When the (101) surface plane of tetragonal rutile tin(IV) oxide (5.3-Å-thick slab) is calculated with LDA, the ionization potential is 7.36 eV. Measurements on SnO2 (rutile, P42/mnm) find an ionisation energy of 8.5 eV.

We ran MS-PBEl on Pt_{Pd} in Sr2Pd2Ag (space group #127) (1 out of 12) and found that its average DOS within approximately ±0.4 eV of the Fermi level is 0.430 states/eV per atom.

When a neutral O vacancy in Ag2PO4 (space group I4/mmm) (28-atom cell, from the pure elements) is calculated with mBEEF (remark: doubtful: it includes the strain energy of another functional's geometry), the formation energy E_f is 2.34 eV.

When neutral As_{Gd} in GdZnAsO (space group #129) (32-atom supercell, referenced to the pure elements) is calculated with SevenNet-0 (machine-learned potential), the formation energy E_f is 6.17 eV.

When a free-standing 2D crystal of As3Se4 (space group #166) (2-layer-thick film) is calculated with rev-vdW-DF2, the work function φ is 4.63 eV.

When neutral Va_{Hg} in Cu2HgSnS2Se2 (space group #5) (32-atom supercell, referenced to the pure elements) is calculated with r²SCAN+D3(BJ)+SOC (remark: doubtful: it includes the strain energy of another functional's geometry), the formation energy E_f is 1.28 eV.

We ran r²SCAN+rVV10 on Ti3MoCo2Ge3 (space group #38) and found that its volume per atom is 14.1 Å3/atom.

We ran HSE06 on antiperovskite Sr3SnO (space group #221) and found that its calculated E_LUMO − E_HOMO is 0.179 eV.

We ran rev-vdW-DF2 on Mg3N2 (trimagnesium dinitride) (space group #194) and found that its calculated largest spacing between adjacent energy levels near the Fermi level is 1.449 eV and its calculated E_LUMO − E_HOMO is 1.449 eV. Experimentally, Mg3N2 (anti-bixbyite, Ia-3) has a band gap of 2.8 eV.

We ran HSE06 on Co_{Si} (site 2 of 7) in ordered Ge3.5Si3.5C (space group #1) (1 out of 14) and found that its calculated E_LUMO − E_HOMO is 0.000 eV.

We ran HSE06 on the (11-20) surface of In5NP4 (space group R3m) (8.1 Å film) and found that its calculated E_gap is 1.54 eV.

When the (001) surface plane of ScCuSe2 (space group #12) (11.7-Å-thick slab) is calculated with PET-OMAD-S (machine-learned potential), the E_surf is 0.24 J/m^2.

We ran PBEsol on the (100) surface plane of ordered Mg0.4Cd0.6S (space group #119) (6.1-Å-thick slab) and found that its ionization potential is 5.86 eV.

When the (11-20) surface plane of Zr3Ta2AlC2 (space group #156) (4.7-Å-thick slab) is calculated with r²SCAN, the work function φ is 3.51 eV.

We ran PBEsol on neutral Ni_{Co} in CoNi2 (space group #71) (27-atom cell, Ni-rich growth conditions) and found that its formation energy E_f is -0.01 eV.

We ran HSE12 on the (101) surface plane of Al8Si (space group #139) (3.6-Å-thick slab) (remark: doubtful: it includes the strain energy of another functional's geometry) and found that its E_surf is 1.14 J/m^2.

When Y8InSn5 (space group #82) is calculated with optB86b-vdW, the average DOS within approximately ±0.4 eV of the Fermi level is 0.607 states/eV per atom.

We ran PBEsol on the (100) surface plane of BaCdAsF (space group #129) (10.9-Å-thick slab) and found that its electron affinity χ is 2.77 eV.

When Au7In2Ga2 (space group C2/m) is calculated with SevenNet-0 (machine-learned potential), the E_form is -0.17 eV per atom.

We ran LDA on CsCl-type uranium monoarsenide and found that its magnetic moment per atom is 1.18 μB per atom.

We ran HISS on the (11-20) surface plane of Sr2CuGa (space group #160) (8.7-Å-thick slab) (remark: doubtful: it includes the strain energy of another functional's geometry) and found that its E_surf is 0.63 J/m^2.

When Ti3VN2 (space group #74) is calculated with mBEEF, the average DOS within approximately ±0.4 eV of the Fermi level is 0.578 states/eV per atom.

We ran PET-MAD-S 1.6 (machine-learned potential) on SnC3Si12 (space group #42) and found that its volume per atom is 16.4 Å3/atom.

We ran PBEsol on neutral Va_{Au} in Ni7Au2 (space group #162) (27 atoms per supercell) and found that its average DOS within approximately ±0.4 eV of the Fermi level is 1.532 states/eV per atom, its spin polarisation near the Fermi level is -64.92 %, its net spin magnetisation per cell is 12.74 μB and its largest atomic spin magnetic moment is 0.716 μB.